B20 GaPd / r²SCAN / formation energy: -0.7 eV/atom; vs experiment: formation enthalpy = -143 kJ/mol (give or take 0.024, by high-temperature direct synthesis calorimetry)